Simulation summary

Q: What does r²SCAN+U give for cubic TlMnCl3?
A: The largest atomic moment is 4.45 μB, the magnetisation is 0.00 T and the lead of parallel spins over the best other order is -43 meV per magnetic atom.
As measured, TlMnCl3 (phase not stated) has an ordered moment of 4.7 μB (for Mn, 77 K).

Q: What does r²SCAN+rVV10 give for Cl1 Gd1 O2 Tl2 (#164)?
A: The largest atomic moment is 6.87 μB, the magnetisation is 0.00 T and the lead of parallel spins over the best other order is -5 meV per magnetic atom.

Q: What does PBE give for La2 O4 Sc1 (#64)?
A: The largest atomic moment is 0.06 μB, the magnetisation is 0.05 T, the size of the spin polarisation at Fermi level is 13 % and the lead of parallel spins over the best other order is 4 meV per magnetic atom.

Q: What does r2SCAN give for Al1 H2 Sn1 Ti6 (#225) (remark: the magnetic order is undecided)?
A: The largest atomic moment is 0.08 μB, the magnetisation is 0.08 T, the size of the spin polarisation at Fermi level is 10 % and the lead of parallel spins over the best other order is 0.8 meV per magnetic atom.

Task: estimate the r²SCAN+rVV10 result for Ba1 Fe2 O4 (#5).
Answer: largest atomic moment 3.47 μB, magnetisation 0.00 T and lead of parallel spins over the best other order -459 meV per magnetic atom
As measured, Ba1 Fe2 O4 (gamma, stuffed tridymite, orthorhombic Cmc2_1, Cmc21) has an ordered moment of 3.74 μB (for Fe, 300 K, neutron powder diffraction).

Task: estimate the PBE result for Cu2 Gd3 O6 Rb1 (#166).
Answer: largest atomic moment 6.79 μB, magnetisation 0.00 T and lead of parallel spins over the best other order -7 meV per magnetic atom

Task: estimate the r2SCAN result for U2Mo3Si4 (P21/c).
Answer: largest atomic moment 1.97 μB, magnetisation 0.32 T, size of the spin polarisation at Fermi level 32 % and lead of parallel spins over the best other order 16 meV per magnetic atom

Q: What does r²SCAN+U give for Cr1 La1 O6 Sb1 (#13) (remark: the magnetic order is undecided)?
A: The largest atomic moment is 1.71 μB, the magnetisation is 0.19 T and the lead of parallel spins over the best other order is 0.0 meV per magnetic atom.

Task: estimate the r²SCAN+U result for I5 Mn1 Nb1 (#40).
Answer: largest atomic moment 4.49 μB, magnetisation 0.00 T and lead of parallel spins over the best other order -47 meV per magnetic atom

Q: What does r2SCAN give for Fe2 Li3 Mo1 O6 (#12)?
A: The largest atomic moment is 3.74 μB, the magnetisation is 0.00 T and the lead of parallel spins over the best other order is -2 meV per magnetic atom.

Q: What does r2SCAN give for rutile CrO2 (#136)?
A: The largest atomic moment is 1.83 μB, the magnetisation is 0.83 T, the size of the spin polarisation at Fermi level is 100 % and the lead of parallel spins over the best other order is 49 meV per magnetic atom.
Measurements on it find a saturation magnetisation of 0.62 T (293 K).

Q: What does r2SCAN give for Ag1 F6 Fe1 Rb2 (#225)?
A: The largest atomic moment is 3.99 μB, the magnetisation is 0.00 T and the lead of parallel spins over the best other order is -9.1 meV per magnetic atom.